First-principles data

PdVS2 (#187); r2SCAN meta-GGA; E_f -0.8 eV atom⁻¹
PtAlO2 (R-3m); HSE06 hybrid DFT; E_f -2.1 eV atom⁻¹
AuPbSnI7 (#1); DFT-LDA; E_f -0.7 eV atom⁻¹
Heusler GaFe2Mn; RPA@PBEsol (remark: not the ground state; doubtful: it includes the strain energy of another functional's geometry); E_f -0.1 eV atom⁻¹
AlNaTe2 (#5); DFT (PBEsol); E_f -0.6 eV atom⁻¹
Rb4SeTe (#166); mBEEF; E_f -1.2 eV atom⁻¹
Pd3PtW2 (#25); HSE06 hybrid DFT; E_f -0.2 eV atom⁻¹
ZrPd (P4/nmm); r2SCAN+SOC; E_f -0.6 eV atom⁻¹ [observed: ZrPd (Cm): formation enthalpy = -0.6353 eV/atom (high-temperature mixing calorimetry at 1400 K)]
Y2Na2S2TeSe (Amm2); DFT (PBEsol); E_f -1.6 eV atom⁻¹
TaHf3As (#221); WC; E_f 0.4 eV atom⁻¹
NbZrC2 (#160); PET-OMat-S (machine-learned potential); E_f -0.5 eV atom⁻¹
Ba4SbAs (P4/mmm); HSE06 hybrid DFT; E_f -1.0 eV atom⁻¹
TiTa2Si3C6 (#156); r2SCAN meta-GGA; E_f -0.1 eV atom⁻¹
SrCaAg2 (Fm-3m); DFT (PBEsol); E_f -0.2 eV atom⁻¹
Al5Ni4Ti (#123); PET-OMat-S (machine-learned potential); E_f -0.6 eV atom⁻¹
Pb3Ga2La4Ge3 (#5); PET-OMAD-S (machine-learned potential); E_f -0.5 eV atom⁻¹
Al2GaInSb4 (#8); r2SCAN+D3(BJ)-ATM; E_f -0.2 eV atom⁻¹
SnGe5N8 (#6); r2SCAN+D3(BJ)-ATM (remark: doubtful: it includes the strain energy of another functional's geometry); E_f -0.1 eV atom⁻¹
CdMg2O3 (#187); MACE-MPA-0 (machine-learned potential); E_f -2.1 eV atom⁻¹
NbTiCN (#123); PET-OMAD-S (machine-learned potential); E_f -1.2 eV atom⁻¹
NaNCO (Cmcm); r2SCAN+D3(BJ); E_f -0.3 eV atom⁻¹
NbHfLaO6 (#163); r2SCAN+D3(BJ)-ATM; E_f -3.5 eV atom⁻¹
Fe2SrBaC6 (#225); DFT (PBEsol); E_f 1.3 eV atom⁻¹
InCu4Sc (#216); MS-PBEl (remark: doubtful: it includes the strain energy of another functional's geometry); E_f -0.3 eV atom⁻¹
SnGeSTe (#8); r2SCAN meta-GGA; E_f -0.2 eV atom⁻¹
Cu3SbSe4 (#121); PET-OMat-S (machine-learned potential); E_f -0.2 eV atom⁻¹ [observed: formation enthalpy = -178.6 kJ/mol, or -0.2314 eV/atom (298 K, EMF)]
Cd3La2Ca (#123); HSE06 hybrid DFT; E_f -0.4 eV atom⁻¹
AgNa2PO4 (#121); DFT (PBEsol); E_f -1.8 eV atom⁻¹
SnTl2MgS4 (#121); HSE06 hybrid DFT; E_f -0.7 eV atom⁻¹
GaInLa2 (#123); HSE06 hybrid DFT (remark: doubtful: it includes the strain energy of another functional's geometry); E_f -0.6 eV atom⁻¹
Ta3HfSi2 (#42); HSE06 hybrid DFT; E_f -0.7 eV atom⁻¹
In2AsSb (#122); vdW-DF2; E_f -0.2 eV atom⁻¹